crystal	symmetry	system	measured	theory	remark	V/N [Å³ per atom]
Sn2CdMgO4	P4mm	-	-	r²SCAN+rVV10	-	14.9
Sn2CdO3	C2/m	-	-	DFT (r2SCAN)	-	17.7
MgTl3	P63/mmc	-	-	DFT (PBEsol)	-	26.2
CdRbGeAs2	P-1	-3.6% uniaxial strain along [100]	unstrained CdRbGeAs2 (P-1): volume = 27.30 Å³/atom (173 K, diffraction)	DFT (PBE)	-	28.7
WVO4	Cmmm	+1% uniaxial strain along [010]	-	PET-OMat-S (machine-learned potential)	doubtful: it relaxed to a cell whose proportions differ from the given one's by over 8%	11.5
orthorhombic tridymite (SiO2)	C2221	-	volume = 15.08 Å³/atom (diffraction)	revPBE	-	14.8
WCoSr2O6	Fm-3m	at 2 GPa	WCoSr2O6 (P21/c) at ambient pressure: volume = 12.39 Å³/atom (diffraction)	MACE-MPA-0 (machine-learned potential)	-	12.9
MgZnO2	P4/mmm	-1% uniaxial strain along [100]	-	DFT (PBE)	-	10.0
NbTaAl2O8	Cm	-4.5% uniaxial strain along [010]	-	DFT (PBEsol)	-	11.6
Ge2Si5C5	P3m1	-	-	GFN1-xTB (tight binding)	doubtful: it relaxed to a cell whose proportions differ from the given one's by over 8%	13.8
TiSiO4	P-3m1	-	-	DFT (r2SCAN)	-	20.1
Cr3O2Se	P-6m2	at 5 GPa	-	DFT (PBEsol)	doubtful	12.5